ZnSnO2 (zinc tin oxide) in P4mm, in the unit cell of CdSnO2 by PBE+D3(BJ) → mean electron effective mass 0.39 electron masses
PbGeS2Se2, freestanding sheet, in the unit cell of SnGeS2Se2 by DFT-PBEsol (remark: doubtful) → work function 5.48 eV
ScGe2SbS5 in P3m1 by DFT-HSE06 → theoretical band gap 1.06 eV
Hg2HfSe4 (mercury hafnium selenide) in I-4 by PET-OMAD-S (machine-learned potential) → elastic constant C44 14.70 GPa, Poisson's ratio (Hill average) 0.298, longitudinal speed of sound in a polycrystal 2.249 km/s, transverse speed of sound in a polycrystal 1.206 km/s, elastic Debye temperature 132.1 K
VSnSe4 in P-3m1 by PBE+D3(BJ) → lattice constant a 3.649 Å, lattice constant c 23.34 Å, density 5.991 g/cm³, mean distance to the nearest neighbour 2.611 Å, shortest distance from V to its first shell of neighbours 2.536 Å, longest distance from V to its first shell of neighbours 2.548 Å
ZrScInC (zirconium scandium indium carbide) in P-6m2, (10-10) plane strained biaxially by -1% by DFT-PBEsol → volume 17.7 Å³ per atom
CdTiO3 (cadmium titanium oxide) in R3c by DFT-PBE → volume 11.8 Å³ per atom [observed: CdTiO3 (Pna21): volume = 11.03 Å³/atom (diffraction)]
anatase TiO2 in I4_1/amd, [001] axis strained uniaxially by -2% by GFN1-xTB (tight binding) (remark: without LO-TO splitting) → highest zone-center phonon frequency 530 cm⁻¹ [observed: unstrained TiO2 (anatase, I41/amd): highest zone-centre phonon = 639 cm⁻¹ (powder, Raman)]
CdZnO2 (cadmium zinc oxide) in P3m1 by AM05 → theoretical band gap 0.00 eV
w-BN by DFT (LDA) → theoretical band gap 4.95 eV [observed: BN (h-BN, P63/mmc): band gap = 6.1 eV]
GaAl2B3N6 in Cm, ε = +3% along [100], all other strain components zero by HSE06@PBE → theoretical smallest direct gap 5.314 eV
MgZn2SeTe2 in P3m1 by DFT-PBE → formation energy -0.65 eV per atom
GaAlSb2 (gallium aluminum antimonide) in P-4m2 by HSEsol+SOC → theoretical smallest direct gap 0.742 eV
intermetallic TiIr3Al8 in Cmmm by MACE-MPA-0 (machine-learned potential) → bulk modulus 134 GPa
Pb3CdS4 in Pmmm by revPBE (remark: doubtful: the gap is so narrow that the bands may be inverted) → hole mass (harmonic mean over directions) 0.138 m_e
AlPS4 in I222, (001) plane strained biaxially by +0.8% by rev-vdW-DF2 → volume 24.2 Å³ per atom [observed: unstrained AlPS4 (P222): volume = 23.99 Å³/atom (diffraction)]
NiVAs2 in Pmn21, -0.8% uniaxial strain along [100] by DFT-PBEsol → longest distance from Ni to its first shell of neighbours 2.922 Å, mean transverse strain 0.246 %
Y3Ti3Al2C2 (yttrium titanium aluminum carbide) in P4mm by DFT-r2SCAN → density of states within about 0.2 eV of the Fermi level 0.675 states/eV per atom
ZrPt3Se8 (zirconium platinum selenide) in P2/m, at 2 gigapascals by PBE+D3(BJ) → lattice constant a 6.347 Å, lattice constant b 3.732 Å, lattice constant c 10.41 Å, density 8.810 g/cm³, mean distance to the nearest neighbour 2.544 Å, shortest distance from Pt to its first shell of neighbours 2.496 Å
MoSSe in P63mc, -0.8% uniaxial strain along [1-100] by GW (G0W0@PBE) (remark: doubtful) → theoretical smallest direct gap 1.415 eV
MoSeTe, freestanding sheet, isotropic in-plane strain of +3% by r2SCAN+rVV10 → work function 4.93 eV
ReSSe in P-6m2 by PBE+D3(BJ) → density of states within about 0.4 eV of the Fermi level 0.707 states/eV per atom
Hf3ZrSe8 (hafnium zirconium selenide), freestanding sheet, isotropic in-plane strain of +1.5% by RPBE+SOC → ionization potential 5.47 eV
Ta8CN7 in Pm, -3% uniaxial strain along [100] by PET-MAD-S 1.6 (machine-learned potential) → volume 13.1 Å³ per atom